In the lab, ScS (Fm-3m) shows a formation enthalpy of -413 kJ/mol (powder, 298 K, mass-loss Knudsen effusion). DFT-r2SCAN gives scandium monosulfide (space group P6₃/mmc, #194) an E_form of -2.12 eV per atom.

r2SCAN+rVV10 predicts that CuBi (space group Pmma, #51) has a G of 16 GPa and a modulus of elasticity of 43 GPa.

DFT-r2SCAN predicts that orthorhombic perovskite TbRhO₃ (remark: 4f moments left out) has a magnetic moment per atom of 0.00 Bohr magnetons per atom.

DFT-r2SCAN predicts that the Ba₈Pt₈MoTe₇O₄₈ (112̄0) surface (space group P312, #149) has a specific surface energy of 1.62 J/m2.

DFT-r2SCAN gives Co₈Rh₁₅WS₃₂ (space group R3̄m, #166) (remark: the magnetic order is undecided) a magnetic moment per atom of 0.05 Bohr magnetons per atom.

the study of adsorption in HSE06+D4 (starting from r2SCAN's structures) gives the Zr₃N (112̄3) surface (space group R3̄c, #167) an energy change on hydrogen adsorption using the HSE06 hybrid functional with Grimme's D4 dispersion of -1.68 eV, an energy change on chlorine adsorption using the HSE06 hybrid functional with Grimme's D4 dispersion of -3.58 eV and a difference in adsorption energies ΔE_ads(H) − ΔE_ads(Cl) from D4-corrected HSE06 of 1.90 eV.

r2SCAN+rVV10 predicts that RbBiCl4 (space group P2/c) has a G of 7 GPa and a modulus of elasticity of 18 GPa.

When Pu (I4/mmm) is measured, the density is 16 g/cm³ (δ'). When Pu (P21/m) is measured, the cohesive energy is 345 kJ/mol, or 3.58 eV per atom (standard enthalpy of atomization). DFT-r2SCAN gives Pu (space group I4/mmm) a ρ of 16.91 g/cm^3, a cohesive energy of 3.25 eV per atom and a Fermi-level density of states of 1.98 per eV per atom.